DFT results

crystal, space group, system, functional, remark, result, expt.
Sb4S3, R-3m, -0.5% biaxial strain in the (0001) plane, DFT-LDA, -, density of states within about 0.4 eV of the Fermi level 0.113 states/eV per atom, -
NiPtBa₂Sb₂, "P6̄m2, No. 187", -, MACE-MPA-0 (machine-learned potential), -, elastic constant C44 21.63 GPa; Poisson's ratio (Hill average) 0.313; longitudinal speed of sound in a polycrystal 3.291 km/s; transverse speed of sound in a polycrystal 1.717 km/s; elastic Debye temperature 185.3 K, -
Fe2AlB2, Cmmm, +1.6% biaxial strain in the (001) plane, CHGNet 0.3.0 (machine-learned potential), -, volume 9 Å³ per atom, unstrained Fe2AlB2 (Cmmm): volume = 9.28 Å³/atom (diffraction)
C₁₄H₁₂Br₄, "P1̄, No. 2", -, r2SCAN+D3(BJ)-ATM, -, volume 12 Å³ per atom, "volume = 12.28 Å³/atom (100 K, diffraction)"
IrY₄Te₃, "Cmmm, No. 65", -, OFR2, -, density of states within about 0.2 eV of the Fermi level 0.701 states/eV per atom, -
CBr₃F, "Pnma, No. 62", at 3 GPa, r2SCAN+D3(BJ), -, lowest optical phonon at the zone centre (negative if imaginary) 30.12 cm⁻¹, -
ordered Ga₀.₄Sc₀.₆N, "C2/m, No. 12", "+3% biaxial strain in the (010) plane, other dimensions held", GGA-PBEsol, doubtful: two programs disagree under PBEsol, energy relative to the unstrained cell 26.47 meV/atom, -
Cu₂HgSbS₄, "I4̄2m, No. 121", -, N12, -, theoretical band gap 0.0 eV, -
fcc Ru, -, +1% biaxial strain in the (111) plane, rSCAN, -, volume 14 Å³ per atom, unstrained Ru (P63/mmc): volume = 13.57 Å³/atom (diffraction)
ZnAu₆Sc, "C2/m, No. 12", C2/m order, r²SCAN, doubtful: it includes the strain energy of another functional's geometry, energy of formation -0.3 eV per atom, -
SiP₂O₆F₂, "P3̄, No. 147", +1.5% biaxial strain in the (0001) plane, rev-vdW-DF2, -, theoretical smallest direct gap 6.240 eV, -
Ta11Cr, Cmmm, -, PET-OMat-S (machine-learned potential), -, shear modulus (Hill average) 35.17 GPa; Young's modulus (Hill average) 99.35 GPa; Poisson's ratio (Hill average) 0.412; longitudinal speed of sound in a polycrystal 3.847 km/s; transverse speed of sound in a polycrystal 1.486 km/s; elastic Debye temperature 192.3 K, -